Computed values

MACE-MPA-0 (machine-learned potential) run on Cu₆PtGa (space group P4/mmm, #123), -3% biaxial strain in the (110) plane finished: E(ε) − E(0) = 15.52 meV atom⁻¹, ⟨σ∥⟩ (tension positive) = -6.487 GPa
DFT (PBEsol) run on MnS (manganese monosulfide) (space group Cmc2₁, #36) finished: ρ_calc = 3.715 g/cm3, ⟨dNN⟩ = 2.319 Å, lattice parameter a = 3.823 Å, b lattice parameter = 6.418 Å, lattice constant c = 6.339 Å, mean S-site bond distance (CN = 4) = 2.330 Å; vs measured: MnS (Fm-3m): density 4 g/cm³ (green form)
SevenNet-l3i5 (machine-learned potential) run on TaNbCo6 (space group P4/mmm) (remark: without LO-TO splitting) finished: highest-frequency Γ mode without LO–TO splitting = 269 1/cm
DFT (PBEsol) run on W₂S₃Se, freestanding sheet, on the lattice of Re2S3Se (remark: doubtful) finished: valence band maximum below the vacuum level = 5.70 eV
DFT (PBE) run on H4NiO2Cl2 (space group C2/m) finished: calculated energy band gap = 1.24 eV
DFT (LDA) run on InGa₂AlS₆ (space group R3, #146) finished: E_form = -0.79 eV atom⁻¹
DFT (r2SCAN) run on Nb₃AsP₂ (space group Cm, #8), Cm order with 42% unlike pairs finished: density of electronic states g(E) within roughly 0.4 eV on either side of the Fermi level = 0.241 states/eV per atom
DFT (PBE) run on ScInAlN₃ (space group P3m1, #156), -1.5% biaxial strain in the (10-10) plane finished: hole eff. mass (directional harmonic avg.) = 0.681 m0
PET-OMat-S+D3(BJ) (machine-learned potential) run on ZnCd3O4 (space group P-43m), +0.5% biaxial strain in the (001) plane finished: mean atomic volume = 15.4 Å³/atom
DFT (PBE) run on TaSbO₅ (space group Pm, #6) finished: average electron effective mass = 0.47 m0
DFT (PBE) run on Sn₂SiGe₃ (space group Cm, #8) finished: mean atomic volume = 27.1 Å³/atom
HSE06@PBE run on ZnIn2S4 (space group I-4) finished: calculated energy band gap = 2.56 eV; vs measured: ZnIn2S4 (phase not stated): band gap 2.59 eV
DFT (PBEsol) run on InAl₂P₃ (space group P3m1, #156) finished: mean atomic volume = 22.0 Å³/atom
DFT (PBEsol) run on ScCu₂InO₄ (space group P2/m, #10) finished: mean atomic volume = 13.2 Å³/atom
PBE+D3(BJ) run on ZnGa₂Se₄ (zinc gallium selenide) (space group Aem2, #39) finished: energy relative to the I4̄ ordering = 11.32 meV atom⁻¹
DFT (PBE) run on CdI2-type palladium ditelluride finished: basal-plane ρλ = 13.02 10⁻¹⁶ Ω m², ρ0 × λ (∥ c) = 15.71 10⁻¹⁶ Ω m²
GLLB-SC run on TlCl (thallous chloride) (space group Cmcm, #63), +0.5% biaxial strain in the (100) plane finished: hole eff. mass (directional harmonic avg.) = 0.540 m0; vs measured: unstrained TlCl (CsCl structure, Pm-3m): hole mass 0.98 m_e (along perpendicular, polaron mass, X point)
DFT (PBE) run on tetragonal barium titanium oxide (space group P4mm, #99), +0.75% biaxial strain in the (100) plane finished: E(ε) − E(0) = 0.884 meV atom⁻¹, ⟨σ∥⟩ (tension positive) = 1.446 GPa
DFT (PBE) run on Sn2HfSiO8 (space group C2) finished: mean Hf-site bond distance (CN = 4) = 1.946 Å
PET-OMAD-S (machine-learned potential) run on Sn2Hg3Zn3S8 (space group P3m1) finished: mean atomic volume = 24.1 Å³/atom
PET-OMat-S (machine-learned potential) run on YScSi2O7 (space group C2), +0.75% biaxial strain in the (001) plane finished: mean atomic volume = 12.6 Å³/atom
HSE06@PBE run on InAlN₂ (space group P3m1, #156), +1% biaxial strain in the (0001) plane finished: calculated energy band gap = 2.07 eV; vs measured: Al0.5In0.5N (alloy, wurtzite, P63mc): optical gap 2.56 eV (film, sputtered on sapphire, degenerate n-type 10^20-10^21 cm-3, Burstein-Moss shifted)
r2SCAN+rVV10 run on SnO (space group Pmn21) finished: mean atomic volume = 18.9 Å³/atom; vs measured: SnO (P4/nmm): volume 17.48 Å³/atom (diffraction)
RPBE run on HfSiO₄ (hafnium orthosilicate) (space group I4̄m2, #119), -0.75% biaxial strain in the (001) plane finished: mean atomic volume = 11.7 Å³/atom; vs measured: unstrained HfSiO4 (I41/amd): volume 10.73 Å³/atom (diffraction)